compound	symmetry	case	functional	remark	computed smallest direct gap [eV]	experimental value
antifluorite Li₂Te	-	-	WC	-	3.073	-
Al₆Ga₂P₇N	Cm	-	PW91	-	0.609	-
Pb₂ZrSnO₆ (lead zirconium tin oxide)	P4/mmm	keeping the Pb₂TiSnO₆ lattice	DFT-LDA	-	2.417	-
GeSb₂Se₂Te₂	-	two-dimensional (2D) nanosheet, uniaxially strained by -1.5% along a shortest lattice vector	DFT-LDA	-	0.483	-
epsilon-In₂S₃	-	-	r2SCAN meta-GGA	-	1.002	In2S3 (β, I41/amd): smallest direct gap 2.0 eV (300 K, optical)
Cd₂ZnSe₃ (cadmium zinc selenide)	Imm2	-	HSE06@PBE	-	1.608	Cd2ZnSe3 (alloy, P63mc): band gap 1.99 eV (295 K, photoluminescence)
Mg₂Pb₄S₅Se	P3m1	keeping the Mg₂Cd₄S₅Se lattice	HSE06@PBE	-	1.360	-
Ge₂Si₃	C2/m	biaxially strained by +2% in the (001) plane, cell otherwise fixed	HSE06@PBE	-	1.418	-
CdZnW2O8	P2	-	HSE06@PBE	-	4.769	-
fluorite CdF₂	-	(001)-plane biaxial strain: -1.2%	HSE06@PBE	-	5.614	unstrained CdF2 (Fm-3m): smallest direct gap 8.4 eV
MgTiS₃ (magnesium titanium sulfide)	P4mm	-	PBE0	-	3.310	-
Ga₂TeSe	P3̄m1	-	HSE06@PBE	-	1.014	GaTe0.5Se0.5 (alloy, monoclinic, C2/m): band gap 1.8 eV (nanostructure, photoluminescence)
ZrGeO₄	Cmmm	-	HSE06@PBE	-	3.229	-
AlGaAs₂ (aluminum gallium arsenide)	P4̄m2	keeping the AlGaP₂ lattice	GW (G₀W₀@PBE)	-	1.919	-
ScIn₃O₆ (scandium indium oxide)	R3	(0001)-plane biaxial strain: -0.8%	DFT (PBE)	-	2.216	-
Sn₂SSe₃	-	two-dimensional (2D) nanosheet	HSE06@PBE	-	1.539	-
B2AsSb	P3m1	-	PBE0	-	2.561	-
Al₄PN₃	P4̄3m	-	HSE06 hybrid DFT	doubtful: the step to a band edge, which was taken from another method's bands, may not hold here	0.622	-
Ba2ScTaO6	P4/mmm	-	r2SCAN meta-GGA	-	1.665	Ba2ScTaO6 (Fm-3m): band gap 4.66 eV (powder, diffuse reflectance)
HfZrGe₂O₈	Cm	-	r2SCAN meta-GGA	-	4.337	-
LaBiAl₂O₆ (lanthanum bismuth aluminum oxide)	P4₂/mcm	-	r2SCAN+D3(BJ)	-	3.517	-
Cd₂Hg₂ZnTe₅ (cadmium mercury zinc telluride)	R3m	(0001)-plane biaxial strain: +1.5%	DFT (PBEsol)	doubtful: the gap is so narrow that the bands may be crossed or inverted	0.078	-
cubic Na₃SbSe₄	-	-	HSE06+D3(BJ)	-	1.820	-
rock-salt PbTe	-	+1% strain applied along the [001] axis	HSE03	-	1.099	unstrained PbTe (rocksalt, Fm-3m): smallest direct gap 0.32 eV (300 K)
GeSi5	I-4m2	-	DFT-LDA	-	0.559	-
high cristobalite (SiO₂)	-	biaxially strained by +2% in the (110) plane, cell otherwise fixed	PBEsol+D3(BJ)	-	5.180	unstrained SiO2 (P42/mnm): optical gap 8.75 eV (single crystal, 290 K, optical absorption threshold)
YAlO₃ (yttrium aluminum oxide)	R3̄c	shear strain of +2.25% between the [0001] and [11̄00] directions	HSE06@PBE	-	6.922	-
ZnCd2Hg3S3Te3	Cm	-1% biaxial strain in the (001) plane	PBE0	-	0.779	-
GaBNAs	P-6m2	-1% uniaxial strain along [11-20]	DFT-LDA	-	0.769	-
Cu₂ZnSnSe₄ (copper zinc tin selenide)	I4̄2m	-	HSE06 hybrid DFT	-	0.616	Cu2ZnSnSe4 (kesterite, I-4): band gap 1.0 eV (approximate value)
InAl₃O₆ (indium aluminum oxide)	Cm	-	DFT-LDA	-	2.490	-
Al₃B₅N₈	Amm2	6 GPa	HSE06 hybrid DFT	-	4.122	-